Calculated properties

formula, space group, functional, calculated band gap E_g [eV], experimental value
AgBSe2, "P-1, #2", r2SCAN+rVV10, 1.12, -
yttrium zirconate pyrochlore, -, r2SCAN meta-GGA, 3.40, -
BaY2Si3O10, "P2_1/m, #11", r2SCAN meta-GGA, 5.63, -
AgMnCr4Se8, "F-43m, #216", r2SCAN meta-GGA, 0.00, -
Rb2NaAl3F12, "P2_1/m, #11", r2SCAN meta-GGA, 8.00, -
Sr7Nb6O21, "R-3, #148", r2SCAN meta-GGA, 0.00, -
ThB2C, R-3m, r2SCAN meta-GGA, 0.00, -
CdCl2-type cobalt chloride, -, r2SCAN+U+rVV10, 3.16, "optical gap 3.35 eV (single crystal, charge-transfer absorption edge)"
Cu2Cr3TaS8, "R-3m, #166", r2SCAN meta-GGA, 0.06, -
pertechnetyl fluoride, "P2_1/c, #14", r2SCAN+rVV10, 2.88, -
ordered CdSe0.25S0.75, "R3m, #160", r2SCAN+rVV10, 1.16, -
Li2GeVO5, "P4/nmm, #129", r2SCAN+U, 2.07, -
Ba2MgS3, Pnma, r2SCAN+rVV10, 2.64, -
Y4C7, P21/c, r2SCAN meta-GGA, 0.00, -
ordered FeSe0.5S0.5, "P4mm, #99", r2SCAN+rVV10, 0.60, -
ordered Hg0.8Cd0.2S, "P3m1, #156", r2SCAN+rVV10, 0.07, -
ZrCuSiAs, "P4/nmm, #129", r2SCAN meta-GGA, 0.00, -
YbZn2, "Imma, #74", r2SCAN meta-GGA, 0.00, -
CrVMo2O6, "R3, #146", r2SCAN+U, 1.49, -
RbNiBr3, P63/mmc, r2SCAN+U+rVV10, 2.70, -
BaMg2S3, Immm, r2SCAN meta-GGA, 2.40, -
AgInCr4Se8, "F-43m, #216", r2SCAN meta-GGA, 0.33, -
LiUO2(AsO4)·4H2O, P4/n, r2SCAN+rVV10, 2.95, -
GeTe2, I-42d, r2SCAN+rVV10, 0.40, "GeTe2 (phase not stated): optical gap 0.81 eV (film, annealed at 120 °C, partly crystallised, Tauc plot)"